Calculated properties

[PBEsol] SnGeSSe (R3m), neutral Ge vacancy, 28-atom cell, from the pure elements: formation energy = 0.53 eV
[PET-OMAD-S (machine-learned potential)] cubic Laves phase LuAl2, Ca_{Lu} center, 1 out of 8: substitution energy = 0.68 eV
[PBEsol] HfTi2N3 (P2/m): volume = 10.1 Å³/atom
[r2SCAN] (11-20)-oriented HfVN2 surface (P-6m2), 5.9 Å thick film: density of states within about 0.2 eV of the Fermi level = 0.609 states/eV per atom
[WC] CdMnBr2Cl2, 2D form: electron affinity = 4.11 eV
[r²SCAN+rVV10] ordered Sn0.5Ge0.5Se2 (C2/m), 2D form, number of layers: 1 (remark: doubtful: it includes the strain energy of another functional's geometry): formation energy = -0.22 eV/atom
[r²SCAN+rVV10] ferroelectric orthorhombic HfO2: calculated widest gap near the Fermi level = 4.931 eV, calculated gap between filled and empty levels = 4.931 eV; vs experiment: HfO2 (phase not stated): band gap 6.0 eV (gate dielectric)
[PBE] ordered Ga0.75Al0.25As (Amm2), As_{i}^× center, calculated in a cell of 32 atoms (remark: doubtful): net spin moment of the cell = 0.333 μB, largest spin moment on one atom = 0.112 μB
[PBE+D3(BJ)] Y2GeI2 (R-3m), I_{i}^× center, 35-atom simulation cell, with respect to the elemental phases (remark: doubtful): formation energy = 1.55 eV
[r2SCAN] (010)-oriented ordered Sc0.8Al0.2N surface (Immm), 8.9 Å thick film: electron affinity = 3.03 eV
[r²SCAN+D4] (110)-oriented KI surface (Pm-3m), 12.3 Å thick film (remark: doubtful: it includes the strain energy of another functional's geometry): surface energy = 0.19 J/m2; vs experiment: KI (Fm-3m): surface energy 0.139 J/m² ((001) face, extrapolated to 0 K, cleavage or contact angle)
[r2SCAN] (11-20)-oriented ordered CdSe0.5Te0.5 surface (P3m1), 8.9 Å thick film: ionization energy = 5.83 eV
[PET-OMat-S (machine-learned potential)] FeCoPd2 (Pmmm): volume = 13.6 Å³/atom
[GLLB-SC] ordered W0.5Mo0.5S2 (Pm), 2D form, number of layers: 1: calculated smallest direct gap = 2.439 eV; vs experiment: bulk W0.5Mo0.5S2 (alloy, P63/mmc): smallest direct gap 1.85 eV (photoluminescence)
[PET-OMat-S (machine-learned potential)] (010)-oriented CaV2O6 surface (C2/m), 7.3 Å thick film: surface energy = 0.46 J/m2
[r²SCAN+D3(BJ)] Sb3GaS4Te2 (Cm): hole mass (harmonic mean over directions) = 0.757 m_e
[HSE06@PBE] (11-20)-oriented KNbS2 surface (P63/mmc), 6.8 Å thick film (remark: doubtful: the step to a band edge, which was taken from another method's bands, may not hold here): calculated band gap = 0.40 eV
[PBE+D3(BJ)] TiSnSe4 (C2/m): volume = 23.3 Å³/atom
[LDA] AlSb2BiTe5 (P3m1), Te_{Bi}^× center, 36-atom simulation cell, with respect to the elemental phases (remark: doubtful: it includes the strain energy of another functional's geometry): formation energy = 0.50 eV
[r2SCAN] Hf2CO (R-3m), Ti_{Hf} center, 1 out of 14: lattice constant a = 3.233 Å, lattice constant c = 16.01 Å, mean distance from the doped site to its 6 nearest neighbours = 2.286 Å, change in volume per atom = -1.050 %
[HSE06@PBE] alpha-quartz SiO2 (P3221), (0001) surface, 7.3 Å film: calculated smallest direct gap = 5.582 eV; vs experiment: bulk SiO2 (P42/mnm): optical gap 8.75 eV (single crystal, 290 K, optical absorption threshold)
[PET-OMat-S (machine-learned potential)] (100)-oriented YNi2B2C surface (I4/mmm), 5.3 Å thick film: surface energy = 2.05 J/m2
[LDA] ordered Na0.5Li0.5NbO3 (R3) (remark: doubtful: it includes the strain energy of another functional's geometry): energy of mixing from NaNbO3 and LiNbO3 in the R-3 structure = 8.024 meV/atom
[LDA] ordered Ge0.5Si0.5CrSe3, 2D form: calculated widest gap near the Fermi level = 0.895 eV, calculated gap between filled and empty levels = 0.895 eV
[PBE] WMoSe2STe, sheet (remark: doubtful): electron affinity = 4.15 eV
[PET-MAD-S 1.6 (machine-learned potential)] KCu3S2 (C2/m): formation energy = -0.60 eV/atom
[PBEsol] Ti3NbCN3 (R3m), Bi substituting for Ti (site 1 of 3), 1 in 12: density of states within about 0.4 eV of the Fermi level = 0.392 states/eV per atom
[PET-MAD-S 1.6 (machine-learned potential)] Th2SiGe (Pmc21): lowest optical phonon at the zone centre (negative if imaginary) = 73.17 cm⁻¹
[PBEsol] (0001)-oriented hexagonal La2O3 surface, 12.1 Å thick film: surface energy = 0.77 J/m2
[PBE+D3(BJ)] (0001)-oriented hcp Cu surface, 6.4 Å thick film: work function = 4.82 eV; vs experiment: Cu (Fm-3m): work function 4.48 eV
[PBE+D3(BJ)] ZrNbMo2S8 (P3m1), Sb_{Mo} center (site 2 of 2), 1 out of 6: substitution energy = 3.94 eV
[r²SCAN+rVV10] B2NAs (Pm): density of states within about 0.4 eV of the Fermi level = 0.112 states/eV per atom